Calculated properties

[DFT (PBEsol)] Zr2Hf2CN3 in R3m, (11-20) facet, 6.4 Å thick layer: surface energy γ = 3.17 J/m²
[r2SCAN meta-GGA] Rb2PbCl6 in Fm-3m, neutral H interstitial, 36-atom cell: cell spin magnetic moment = 1 μB, maximum local spin moment = 0.316 μB
[rev-vdW-DF2] Fe2AsCl in P4mm, atomically thin sheet, 1-layer (remark: doubtful): work function = 5.38 eV
[DFT (PBEsol)] GeSi5 in C2/m, As at the Si position (As_Si) (site 2 of 5), substituted fraction x = 1/30 (remark: doubtful): ΔE_sub = 0.26 eV
[DFT-LDA] Na2Re2AsP in P4mm, S substituting for P, under +3% of biaxial strain in the (001) plane, 1 in 4: density of states N(E) averaged over approximately EF ± 0.4 eV = 0.550 states/eV per atom
[EAM (force field)] CuNi in Pm-3m, (110) facet, 7.9 Å thick layer: surface energy γ = 2.42 J/m²
[DFT (PBEsol)] rock-salt YN in Fm-3m, (110) facet, 15.6 Å thick layer (remark: doubtful: it includes the strain energy of another functional's geometry): surface energy γ = 2.34 J/m²
[EAM (force field)] Al5Cu4Ag in Cm (remark: doubtful: it relaxed to a cell whose proportions differ from the given one's by over 8%; without LO-TO splitting): top zone-centre optical mode = 304 1/cm
[PET-MAD-S 1.6 (machine-learned potential)] TaNb4C2N3 in Pm: E_form = -1.03 eV atom⁻¹
[DFT (PBEsol)] ordered Mg0.5Zn0.5O in R3m, (11-20) facet, 9.7 Å thick layer: surface energy γ = 1.24 J/m²
[DFT-LDA] CuCo4 in Immm: unit-cell edge length a = 2.429 angstrom, lattice constant b = 3.448 angstrom, c-axis length = 12.15 angstrom, mass density = 9.765 g/cc, ⟨dNN⟩ = 2.391 angstrom, closest atom–atom distance = 2.382 angstrom
[PBE+D3(BJ)] ZrHf2Se6 in C2/m, atomically thin sheet, 1-layer: E_vac − E_VBM = 5.48 eV
[HSE06@PBE] monoclinic HfO2, (001) facet, 7.8 Å thick layer: computed VBM–CBM gap = 6.10 eV; vs measured: bulk HfO2 (P21/c): band gap 5.9 eV
[DFT (PBEsol)] Mg3TeO6 in R-3, neutral H interstitial defect (H_i), simulation box of 40 atoms: maximum host-atom displacement Δr_max = 0.385 angstrom
[rev-vdW-DF2] 3R-MoS2 in R3m, atomically thin sheet, 1-layer: cleaving energy = 0.42 J/m²
[r2SCAN meta-GGA] CeNi2SiGe in I4mm, (100) surface, 6.1 Å film (remark: doubtful: it includes the strain energy of another functional's geometry): surface energy γ = 1.72 J/m²
[DFT (PBE)] CrTiH in Amm2, (110) facet, 6.2 Å thick layer (remark: doubtful): work function = 3.54 eV
[RPBE] Ag2Se in Cmcm, (100) facet, 6.8 Å thick layer: computed direct band gap = 1.426 eV; vs measured: bulk Ag2Se (P212121): band gap 0.08 eV (293 K)
[DFT (PBE)] Ga3PAs2 in P3m1, N at the P position (N_P), substituted fraction x = 1/4: unit-cell edge length a = 3.955 angstrom, c-axis length = 9.678 angstrom, ⟨dNN⟩ (dopant site, 4-fold coordination) = 2.111 angstrom, ΔV_atom/V_atom = -3.762 %
[DFT (PBE)] chalcopyrite MgSiN2 in I-42d (remark: doubtful: it includes the strain energy of another functional's geometry): E_form = -1.15 eV atom⁻¹
[revPBE] FeLiAs in P4/nmm: magnetic moment = 0.15 Bohr magnetons per atom
[r2SCAN+D3(BJ)] D019 Al3La, (0001) facet, 9.2 Å thick layer (remark: doubtful): density of states N(E) averaged over approximately EF ± 0.2 eV = 0.523 states/eV per atom
[rev-vdW-DF2] HfPtSe4 in P-3m1, neutral Hf-on-Pt antisite, 24-atom cell, from the pure elements: defect formation enthalpy ΔHf = -2.09 eV
[DFT (PBE)] InNi2La2 in P4/mbm, (101) facet, 5.2 Å thick layer: surface energy γ = 0.94 J/m²
[PBE+D3] Cd2AsCl in P3m1, (11-20) facet, 4.4 Å thick layer: computed direct band gap = 2.122 eV
[DFT (PBEsol)] VTaTiSi6 in P2: density of states N(E) averaged over approximately EF ± 0.4 eV = 0.319 states/eV per atom
[DFT (PBE)] Fe2Mn in Fmmm: magnetic moment = 1.69 Bohr magnetons per atom
[r2SCAN+rVV10] ScBiTe3 in Cm: computed VBM–CBM gap = 0.63 eV
[HSE06@PBE] HfMgN2 in I-42d, (110) facet, 5.1 Å thick layer: E_vac − E_VBM = 4.61 eV
[rev-vdW-DF2] WMoS2Se2 in P-6m2, As substituting for Se, 1 in 8: ΔE_sub = 1.58 eV
[PBE0@PBE] SnRb2F6 in P-3m1, (10-10) facet, 21.4 Å thick layer: computed VBM–CBM gap = 8.20 eV
[DFT (PBE)] Al3Pd4Ge in R3 (remark: doubtful: it includes the strain energy of another functional's geometry): E_form = -0.76 eV atom⁻¹